At the DFT-PBE level, wurtzite aluminium nitride (+2% biaxial strain in (0001), no Poisson relaxation) shows a lowest ω_opt(Γ) (< 0 if imaginary) of 239.8 cm-1 and a one-third of the trace of the high-frequency dielectric tensor of 4.647. When unstrained AlN (P63mc) is measured, the electronic permittivity is 4.6.
According to r2SCAN+D3(BJ), hcp Ag in P63/mmc has a density of states within about 0.2 eV of the Fermi energy of 0.277 states/eV per atom and a ⟨vF⟩ of 13.77 10⁵ m/s.
According to rVV10, the cadmium tin oxide CdSn5O6 in Cm has a calculated E_gap of 0.4 eV.
At the DFT-PBEsol level, BaPd2PAs in P4/mmm (+3% equibiaxial strain in (001)) shows a lattice parameter a of 4.393 Å, a density ρ of 7.068 g/cm³, an average nearest-neighbor distance of 2.676 Å, a minimum first-shell distance around As of 2.561 Å, a distance from arsenic to the furthest atom in its first coordination sphere of 2.634 Å and a strain along the (001) plane normal of -2.846 %.
According to DFT-PBEsol, sodium nickel dioxide in P2_1/c has a net spin moment of 0.2 μB/atom.
At the PBE+D3(BJ) level, ordered ZrBr2.5Cl1.5 in P1 (+2.4% biaxial strain in (010), no Poisson relaxation) shows an average nearest-neighbor distance of 2.496 Å, a minimum first-shell distance around Cl of 2.332 Å and a distance from chlorine to the furthest atom in its first coordination sphere of 2.684 Å.
According to DFT (LDA), ordered SnGe0.5Si0.5O3 in R3 has a reciprocal of the direction-averaged inverse hole effective mass of 0.497 m_0.
At the MACE-MPA-0+D3(BJ) (machine-learned potential) level, SnSSe in P21/m (-1.6% biaxial strain in the (100) plane) shows a cell volume per atom of 23 Å^3/atom.
According to rev-vdW-DF2, YGaAl4N6 in Cm (+1% biaxial strain in the (001) plane, other dimensions held) has an average electron effective mass of 0.29 m_0.
At the DFT-r2SCAN level, hexagonal lanthanum sesquioxide in P-3m1 (-0.8% equibiaxial strain in (0001)) (remark: doubtful) shows an average electron effective mass of 1.37 m_0.
According to DFT-PBE, caesium hexafluorobismuthate in R-3 has a lattice parameter a of 8.248 Å, a unit-cell parameter c of 8.469 Å, a density ρ of 4.552 g/cm³, an average nearest-neighbor distance of 2.184 Å, a minimum first-shell distance around F of 2.041 Å and a distance from fluorine to the furthest atom in its first coordination sphere of 2.041 Å. In experiments on it, a = 7.93, c = 8.27 Å (powder).
According to DFT-PBE, ordered Ga0.5Al1.5O3 in Cm (+2% biaxial strain in (100), no Poisson relaxation) has a reciprocal of the direction-averaged inverse hole effective mass of 3.889 m_0, an E_strain of 9.703 meV per atom and an average in-plane stress (tensile positive) of 7.805 GPa.